Calculated properties

cubic RbCdF3 in Pm-3m by DFT (PBE) → static dielectric constant κ 16.1
CsTlCl3 in Pm-3m by DFT (PBEsol) → average DOS within approximately ±0.2 eV of the Fermi level 0.204 states/eV per atom
FeI2 in P4/mmm, at the lattice parameters of CuI2 by PBE+D3(BJ) (remark: doubtful) → average DOS within approximately ±0.2 eV of the Fermi level 1.521 states/eV per atom, Fermi velocity averaged over the Fermi surface 2.116 10⁵ m/s
LaBiAl2O6 in P42/mcm by DFT-LDA → harmonic mean of the directional hole effective masses 1.210 m_0, energy relative to the ordered I-42m structure 2.729 meV per atom
BaIn2SiGe in I4mm by SevenNet-0 (machine-learned potential) → elastic tensor component C44 3.62 GPa, polycrystalline Poisson's ratio ν (Hill average) 0.420, longitudinal sound velocity v_l (polycrystalline) 2.878 km/s, v_t (polycrystal) 1.069 km/s, Θ_D (elastic) 120.2 K
Be3MnAu3Hg in R3 by DFT (PBEsol) → ΔH_f 0.03 eV/atom
tiemannite (HgSe) by DFT (PBEsol) (remark: without LO-TO splitting) → top zone-centre optical mode 127 cm-1 [measured: highest zone-centre phonon = 132 cm⁻¹ (far-infrared reflectivity)]
Cd7SSe2Te4 in Cm by DFT (PBE) → unit-cell edge length a 32.38 Å, lattice parameter b 4.528 Å, c-axis lattice parameter 6.375 Å, calculated density 5.389 g cm⁻³, ⟨d_NN⟩ 2.707 Å, β (conventional cell) 101.3 degrees
HfPt2CoSi4 in Pm, at the lattice parameters of TiPt2CoSi4 by DFT (PBE) → average DOS within approximately ±0.2 eV of the Fermi level 0.353 states/eV per atom
Ba2TiMoO6 in Fm-3m by rSCAN (remark: doubtful: it includes the strain energy of another functional's geometry) → ΔH_f -3.02 eV/atom
Ta2HfN3 in P-6m2 by PET-OMat-S (machine-learned potential) → K_0 289 GPa
H2O in P42nm, +1.2% strain applied along the [001] axis by r2SCAN+D3(BJ) → calculated smallest direct gap 6.439 eV [measured: unstrained H2O (ice, P63/mmc): optical gap = 7.4 eV (ultraviolet absorption edge)]
rock-salt RbF in Fm-3m, -2% biaxial strain in the (110) plane by RPBE+D3 → mean atomic volume 24.9 Å^3/atom [measured: unstrained RbF (Fm-3m): volume = 22.43 Å³/atom (diffraction)]
PbSe, two-dimensional (2D) nanosheet, both in-plane lattice constants changed by +1.2% by DFT (PBEsol) → ionization potential (IP) 4.55 eV
ordered Ba0.5Sr0.5ZrO3 in P4/mmm by DFT (PBEsol) → mean atomic volume 14.3 Å^3/atom
MoCoNiSi6 in P3m1 by DFT (PBEsol) → calculated density 5.166 g cm⁻³, ⟨d_NN⟩ 2.304 Å, unit-cell edge length a 3.682 Å, c-axis lattice parameter 10.46 Å, ⟨d_NN⟩ (Mo site, 8-fold coordination) 2.579 Å
ordered Cd3As1.5P0.5 in R-3m by DFT (PBEsol) → mean atomic volume 24.9 Å^3/atom
ordered TlGaS1.5Se0.5 in Pm by PET-MAD-S 1.6 (machine-learned potential) → min. optical phonon freq. at Γ (imag. as negative) 43.15 cm-1
Mg3PAs in Pmm2 by DFT (PBEsol) → maximum distance from P to its first-shell neighbors 2.639 Å
InBiS2 in P-6m2, at 3 GPa by AM05 (remark: doubtful) → average DOS within approximately ±0.2 eV of the Fermi level 0.258 states/eV per atom
ordered Cd0.5Zn0.5S in R3m by DFT (PBE) → calculated density 4.356 g cm⁻³, ⟨d_NN⟩ 2.409 Å, unit-cell edge length a 4.010 Å, c-axis lattice parameter 19.86 Å, ⟨d_NN⟩ (S site, 4-fold coordination) 2.468 Å
ordered Hf0.5Ti0.5B in R-3m, at the lattice parameters of HfTiC2 by DFT (PBE) → in-plane ρλ product 7.897 10⁻¹⁶ Ω m², product of resistivity and electron mean free path along the c direction 8.054 10⁻¹⁶ Ω m²
hexagonal BN, +2.4% strain along [11-20], no Poisson relaxation by rev-vdW-DF2 → E_strain 13.44 meV per atom, uniaxial stress σ (positive in tension) 19.70 GPa
FePdNiPt in P4/mmm, biaxial ε_∥ = +2.4%, (001) plane by MACE-MPA-0 (machine-learned potential) → E_strain 10.65 meV per atom, average of the two in-plane principal stresses (tension taken as positive) 4.824 GPa
AlB2-type TaB2 in P6/mmm by DFT (PBEsol) → ΔH_f -0.70 eV/atom [measured: formation enthalpy = -209.3 kJ/mol (hexagonal)]
Pt2Mo-type VNi2 in Immm, -1% strain applied along the [100] axis by WC → average DOS within approximately ±0.2 eV of the Fermi level 0.841 states/eV per atom, Fermi velocity averaged over the Fermi surface 3.576 10⁵ m/s
ordered Sn0.1Si0.4Ge0.5 in Cm by GFN1-xTB (tight binding) (remark: doubtful) → electron effective mass m* 0.34 m_0
Hf6AlSiC4 in P-6m2 by MACE-MPA-0 (machine-learned potential) → min. optical phonon freq. at Γ (imag. as negative) 45.60 cm-1
Eu2Hg6Al in C2/m by PBE+U → net magnetization 1.60 Bohr magnetons per atom
Zr2TiO6 in P-3m1 by PW91+U → calculated smallest direct gap 2.545 eV
Ga2NAs in P3m1, biaxial ε_∥ = +1.2%, (0001) plane by HSE06 hybrid DFT → calculated band-gap energy 0.00 eV
Sr2TiBiO6 in Fm-3m by SevenNet-0 (machine-learned potential) → mean atomic volume 14.4 Å^3/atom